DFT results

[PBEsol] Rb2AlF6 (P-3m1, No. 164): mean density of states in a window of roughly ±0.2 eV centred on EF = 1.613 states/eV per atom, G_VRH = 11.18 GPa, Young's modulus (Voigt–Reuss–Hill average) = 29.30 GPa, elastic stiffness constant C11 = 48.08 GPa, elastic stiffness constant C12 = 20.23 GPa, elastic stiffness constant C13 = 16.79 GPa
[TM] AgCoPd2As2 (P-4m2): mean density of states in a window of roughly ±0.2 eV centred on EF = 0.549 states/eV per atom, electron spin polarization in an energy window around EF = 11.90 %, maximum atom-resolved spin moment = 1.344 Bohr magnetons
[WC] Sc3TiCu4 (P4/mmm): mean density of states in a window of roughly ±0.2 eV centred on EF = 0.851 states/eV per atom, electron spin polarization in an energy window around EF = 15.34 %, maximum atom-resolved spin moment = 0.456 Bohr magnetons
[HSE06] ScAlGe (Cmcm, No. 63): mean density of states in a window of roughly ±0.2 eV centred on EF = 0.245 states/eV per atom
[rVV10] TiF (R-3m), +2% biaxial strain in the (0001) plane (remark: doubtful: the average over energy may be far from the value at the Fermi level itself, and can even change the other way): mean density of states in a window of roughly ±0.2 eV centred on EF = 0.444 states/eV per atom, average Fermi velocity = 1.089 10⁵ m/s
[BLYP] WMoN (C2/m): mean density of states in a window of roughly ±0.2 eV centred on EF = 0.548 states/eV per atom
[r2SCAN] Y2In2S (R-3m, No. 166): mean density of states in a window of roughly ±0.2 eV centred on EF = 0.582 states/eV per atom
[optB86b-vdW] Zn2SnPbSb4 (I-4), at 1.5 GPa: mean density of states in a window of roughly ±0.2 eV centred on EF = 0.084 states/eV per atom
[TM] ScCo3B2 (P6/mmm), +2% uniaxial strain along [11-20]: mean density of states in a window of roughly ±0.2 eV centred on EF = 0.535 states/eV per atom, strain-induced change in total energy = 3.647 meV/atom, uniaxial stress σ (positive in tension) = 5.746 GPa
[r2SCAN] ZrTi2AlB (P4/mmm, No. 123): mean density of states in a window of roughly ±0.2 eV centred on EF = 0.574 states/eV per atom
[optB86b-vdW] HfRhPtSi (I-4m2, No. 119), on the lattice of HfRhPtAl: mean density of states in a window of roughly ±0.2 eV centred on EF = 0.970 states/eV per atom, average Fermi velocity = 2.186 10⁵ m/s
[r²SCAN+SOC] Ti8CN (Fm-3m, No. 225): mean density of states in a window of roughly ±0.2 eV centred on EF = 1.221 states/eV per atom
[PBEsol] V2Pd (Fd-3m): mean density of states in a window of roughly ±0.2 eV centred on EF = 1.095 states/eV per atom, G_VRH = 74.13 GPa, Young's modulus (Voigt–Reuss–Hill average) = 197.5 GPa, unscreened plasma energy averaged over polarisation directions = 4.216 eV, direction-averaged ρλ = 8.216 10⁻¹⁶ Ω m², energy per atom referenced to the P4/nmm structure = 99.13 meV/atom
[r2SCAN] φ-AgIn2 (I4/mcm, No. 140), -1% biaxial strain in the (001) plane: mean density of states in a window of roughly ±0.2 eV centred on EF = 0.368 states/eV per atom, average in-plane stress (tensile positive) = -1.147 GPa
[r2SCAN] hexagonal Sb2Te (P-3m1, No. 164), -1.6% uniaxial strain along [1-100]: mean density of states in a window of roughly ±0.2 eV centred on EF = 0.074 states/eV per atom
[PBEsol] Pd5AgTe (P4/mmm, No. 123) (remark: doubtful: two programs disagree under PBEsol): mean density of states in a window of roughly ±0.2 eV centred on EF = 0.485 states/eV per atom
[BEEF-vdW] ordered ZrS1.5Te0.5 (P3m1, No. 156): mean density of states in a window of roughly ±0.2 eV centred on EF = 0.288 states/eV per atom
[HSE06] YCo2Ge2 (I4/mmm, No. 139), +3% biaxial strain in the (001) plane: mean density of states in a window of roughly ±0.2 eV centred on EF = 0.259 states/eV per atom, strain-induced change in total energy = 23.09 meV/atom, average in-plane stress (tensile positive) = 7.737 GPa
[PBEsol+SOC] MnCo2Ga3 (P4/mmm): mean density of states in a window of roughly ±0.2 eV centred on EF = 0.454 states/eV per atom, maximum atom-resolved spin moment = 2.628 Bohr magnetons, magnitude of the largest atomic orbital magnetic moment = 0.013 Bohr magnetons
[optB88-vdW] Pt3SeS3Te2 (P3m1, No. 156): mean density of states in a window of roughly ±0.2 eV centred on EF = 0.364 states/eV per atom
[revTPSS] gamma′-trinickel aluminide, +1% uniaxial strain along [001]: mean density of states in a window of roughly ±0.2 eV centred on EF = 0.718 states/eV per atom, average Fermi velocity = 2.699 10⁵ m/s, electron spin polarization in an energy window around EF = -55.92 %, maximum atom-resolved spin moment = 0.293 Bohr magnetons; vs experiment: unstrained Ni3Al (cubic Cu3Au type (L1_2), Pm-3m): ordered moment 0.075 μB (for Ni, magnetisation)
[WC] Mn2Co3Al (Cmmm, No. 65), +2.25% biaxial strain in the (100) plane: mean density of states in a window of roughly ±0.2 eV centred on EF = 0.488 states/eV per atom, electron spin polarization in an energy window around EF = 79.40 %, maximum atom-resolved spin moment = 2.701 Bohr magnetons
[vdW-DF-cx] SrCaLa2Cu (P4/mmm, No. 123): mean density of states in a window of roughly ±0.2 eV centred on EF = 1.652 states/eV per atom
[optPBE-vdW] GaGeAs (R-3m, No. 166): mean density of states in a window of roughly ±0.2 eV centred on EF = 0.034 states/eV per atom